First-principles data

We ran MS-PBEl on Pd3Sc2Mg (P4/mmm) (at 2.5 GPa) and found that its atomic volume is 17 Å³/atom.
When InZr2As (R3m) is calculated with HSEsol, the atomic volume is 22 Å³/atom.
We ran PBEsol on GaAlNP (P1) and found that its atomic volume is 15 Å³/atom.
When GaRhSr (P4/nmm) (-0.75% biaxial strain in the (001) plane) is calculated with AM05, the atomic volume is 23 Å³/atom.
When CoFeTiSi (F-43m) (+0.75% biaxial strain in the (001) plane) is calculated with MACE-MPA-0 (machine-learned potential), the atomic volume is 12 Å³/atom.
We ran SCAN on CV2 (P-3m1) (+2% uniaxial strain along [0001]) and found that its atomic volume is 11 Å³/atom. Measurements on unstrained CV2 (Pbcn) find a volume of 10.99 Å³/atom (diffraction).
When SnHgCuNaSe4 (I-4) (-1.2% biaxial strain in the (110) plane) is calculated with r2SCAN, the atomic volume is 27 Å³/atom.
We ran r2SCAN on CdPd7 (Fm-3m) (+1.2% uniaxial strain along [110]) and found that its atomic volume is 15 Å³/atom.
When Mo4WTa (P-3m1) is calculated with PET-OMat-S (machine-learned potential), the atomic volume is 16 Å³/atom.
We ran r2SCAN on ZnGaPS (R3m) and found that its atomic volume is 20 Å³/atom.
When Mg2NCl (P63/mmc) is calculated with PET-OMat-S (machine-learned potential), the atomic volume is 14 Å³/atom.
When CsCO3 (R-3c) is calculated with r2SCAN, the atomic volume is 24 Å³/atom.
We ran r²SCAN+SOC on TiNb2SiC4 (P3m1) and found that its atomic volume is 13 Å³/atom.
We ran HSE06 on Al2FeMn (Fm-3m) and found that its atomic volume is 14 Å³/atom.
When VTiZr4Hf2N4 (Imm2) is calculated with r²SCAN+SOC, the atomic volume is 15 Å³/atom.
We ran PBEsol+D3(BJ) on Sn2Sb2Te3Se2 (Cm) and found that its atomic volume is 29 Å³/atom.
We ran SOGGA on NiPt2W (Pmmm) and found that its atomic volume is 14 Å³/atom.
We ran r2SCAN on SnCdAsSb (Cc) and found that its atomic volume is 32 Å³/atom.
When Rb2FrI2Br (Cm) is calculated with PBEsol, the atomic volume is 49 Å³/atom.
When TlAgNa2Br6 (R3) is calculated with r²SCAN+SOC, the atomic volume is 30 Å³/atom.
We ran MACE-MPA-0 (machine-learned potential) on InGa4AlSb6 (P3m1) and found that its atomic volume is 31 Å³/atom.
When Ge6SiC (R3m) is calculated with HISS, the atomic volume is 19 Å³/atom.
We ran PBEsol on TiGe3 (I4/mmm) and found that its atomic volume is 17 Å³/atom.
We ran HSE06 on BiLi2K (R-3m) and found that its atomic volume is 29 Å³/atom.
We ran mBEEF on FeN4 (P-1) and found that its atomic volume is 8 Å³/atom.
We ran HSE06 on MgCd3Te4 (Pmm2) and found that its atomic volume is 35 Å³/atom.
We ran HSE12s on In2Ba3O5Se (P4/mmm) and found that its atomic volume is 19 Å³/atom.
When NbZrB4 (Pmma) (2 + 2 superlattice) is calculated with SCAN, the atomic volume is 10 Å³/atom.
We ran PBEsol+U on TiO2-II and found that its atomic volume is 10 Å³/atom. In the lab, TiO2 (P42/mnm) shows a volume of 10.39 Å³/atom (300 K, diffraction).
We ran PBEsol on AlSr2AsO6 (Fm-3m) and found that its atomic volume is 11 Å³/atom.
We ran BEEF-vdW on SnGaAg2Sr (Imm2) and found that its atomic volume is 25 Å³/atom.
When AuAgCl6 (R-3) is calculated with r2SCAN, the atomic volume is 24 Å³/atom.